Within HSE06, NaCl3 (sodium trichloride) (R-3m) (+1% uniaxial strain parallel to [1-100]) (remark: doubtful) is found to have a hole mass (harmonic mean over directions) of 2.248 m_e. Ag4Sn (C2/m) (+3.6% biaxial strain parallel to (100), zero out-of-plane strain) was studied in HSE06, where its density of states within about 0.2 eV of the Fermi level equals 0.233 states/eV per atom. Experiment gives unstrained CdSnO3 (Pnma) a band gap of 3.0 eV (powder). Within TASK, CdSnO3 (cadmium metastannate) (R-3c) (+2% (0001) biaxial strain) is found to have a calculated smallest direct gap of 2.101 eV. AgO5Se2 (C2/c) (-3% (001) biaxial strain) was studied in r2SCAN+D3(BJ), where its longest distance from Se to its first shell of neighbours equals 1.834 Å and its strain normal to the (001) plane equals 2.964 %. AlAuTi (P63/mmc) was studied in HSE06, where its volume equals 16 Å³/atom. When SnTe (cubic, Fm-3m) is measured, the density is 6.407 g/cm³ (polycrystal, main phase of sintered pellet with SnO2 and Te, powder XRD Rietveld). Within r²SCAN, SnTe (tin telluride) (P63/mmc) is found to have a density of 6.208 g/cm³, a mean distance to the nearest neighbour of 3.212 Å, a lattice constant a of 4.397 Å, a lattice constant c of 7.869 Å and a mean distance from the Sn site to its 6 nearest neighbours of 3.212 Å. Within r²SCAN, HfMoN2 (P-6m2) (-2.25% (10-10) biaxial strain) is found to have a lattice constant c of 9.993 Å, a density of 11.57 g/cm³, a mean distance to the nearest neighbour of 2.172 Å, a shortest distance from N to its first shell of neighbours of 2.121 Å, a longest distance from N to its first shell of neighbours of 2.369 Å and a strain normal to the (10-10) plane of 2.880 %. LiLu2NbO6 (P21/c) was studied in optB88-vdW, where its calculated band gap equals 3.7 eV. Within MACE-MPA-0 (machine-learned potential), Ba4O10Ti3 (I4/mmm) is found to have a volume of 14 Å³/atom. C4Ti2VZr (C2/m) (-3.6% biaxial strain parallel to (001), zero out-of-plane strain) was studied in revTPSS (remark: doubtful: the average over energy may be far from the value at the Fermi level itself, and can even change the other way), where its density of states within about 0.2 eV of the Fermi level equals 0.271 states/eV per atom. Si2Sn3 (R-3m) was studied in GFN1-xTB (tight binding), where its volume equals 29 Å³/atom. Within optB88-vdW, WGe2 (tungsten digermanide) (I4/mmm) (+3.6% biaxial strain parallel to (001), zero out-of-plane strain) is found to have a density of states within about 0.2 eV of the Fermi level of 0.360 states/eV per atom, a mean Fermi velocity of 3.918 10⁵ m/s, an energy relative to the unstrained cell of 45.10 meV/atom and a mean in-plane stress, positive in tension of 11.38 GPa.